Computed values

ordered ZnSe0.5Te0.5 (space group P3m1) by Stillinger-Weber (force field) (remark: without LO-TO splitting) => highest zone-center phonon frequency 314 cm-1
Co3Ti3GeSi2 (space group P-6) by PBE => density of states within about 0.2 eV of the Fermi level 0.749 states/eV per atom
AlSb (aluminum antimonide), external pressure of 4.5 GPa by revTPSS (remark: without LO-TO splitting) => highest zone-center phonon frequency 337 cm-1; vs expt.: AlSb (F-43m) at ambient pressure: highest zone-centre phonon 319 cm⁻¹ (infrared reststrahlen reflectivity)
Dy6AuCd (space group Pm-3), at 6 GPa by PBE => density of states within about 0.2 eV of the Fermi level 3.592 states/eV per atom, spin polarisation near the Fermi level -65.65 %, largest spin moment on one atom 4.625 μB
ordered Ga0.5Al0.5P0.375As0.625 (space group Pm), [010] axis strained uniaxially by -0.8% by PET-OMat-S (machine-learned potential) => energy relative to the unstrained cell 0.538 meV/atom, uniaxial stress, positive in tension -0.939 GPa
FeO (space group Fm-3m), +1.6% biaxial strain in the (111) plane by r2SCAN => net magnetic moment 2.00 μB/atom
rock-salt lanthanum monotelluride by PET-OMAD-S (machine-learned potential) => volume 32.6 Å³/atom; vs expt.: volume 32.91 Å³/atom (diffraction)
tetragonal diplatinum silicide, +1% biaxial strain in (001), no Poisson relaxation by PBE => lowest optical phonon at the zone centre (negative if imaginary) 129.5 cm⁻¹
Y2CoAl8 (space group P4/mmm), at 5 GPa by PBE => density of states within about 0.4 eV of the Fermi level 0.312 states/eV per atom
RuPtPdNi (space group Pmmm) by PBEsol => volume 13.4 Å³/atom
ordered In1.5Al0.5O3 (space group R3) by HSE06 => calculated band gap 3.37 eV
HfZrSi2 (space group P21/m), +0.5% biaxial strain in the (001) plane by PBE => density of states within about 0.2 eV of the Fermi level 0.242 states/eV per atom, energy relative to the unstrained cell 0.675 meV/atom, mean in-plane stress, positive in tension 1.352 GPa
Zr2Pb2N3F3 (space group Pmmm), external pressure of 15 GPa by LDA => calculated band gap 0.00 eV
ZrPbSe3 (space group R3m) by LDA => density of states within about 0.2 eV of the Fermi level 0.203 states/eV per atom
Al2InPAs2 (space group Imm2), biaxially strained by -1.2% in the (010) plane by PBE => lattice constant a 4.059 Å, lattice constant b 12.36 Å, lattice constant c 5.735 Å, density 4.036 g/cm³, mean distance to the nearest neighbour 2.435 Å, shortest distance from P to its first shell of neighbours 2.374 Å
CuPt-ordered In2AsSb (space group R3m) by PBEsol => volume 31.4 Å³/atom
Al2GaLaO6 (space group R3) by PBE => formation energy -2.69 eV/atom
Si2GeSn (space group R3m) by PET-OMat-S (machine-learned potential) => formation energy 0.13 eV/atom
orthorhombic tridymite (silica) (space group C2221), [100] axis strained uniaxially by -0.8% by non-SCC DFTB (tight binding) => volume 13.8 Å³/atom; vs expt.: unstrained SiO2 (C2221): volume 15.08 Å³/atom (diffraction)
SnSb2Se2Te2 (space group R-3m) by r2SCAN => lattice constant a 4.257 Å, lattice constant c 38.29 Å, density 6.428 g/cm³, mean distance to the nearest neighbour 2.970 Å, shortest distance from Sb to its first shell of neighbours 2.996 Å, longest distance from Sb to its first shell of neighbours 3.203 Å
CSi7 (space group P-4m2) by GFN1-xTB (tight binding) => volume 18.8 Å³/atom
Ta2ScYO8 (space group P2) by SevenNet-l3i5 (machine-learned potential) => volume 12.6 Å³/atom
CuO (cupric oxide) (space group P42/mmc) by PBEsol => density 6.192 g/cm³, mean distance to the nearest neighbour 1.927 Å, lattice constant a 2.895 Å, lattice constant c 5.090 Å, mean distance from the Cu site to its 4 nearest neighbours 1.927 Å; vs expt.: CuO (tenorite, C2/c): density 6.5 g/cm³
FeCuCl4, atomically thin sheet, in-plane strain: -0.5%, biaxial by PBE => net magnetic moment 0.83 μB/atom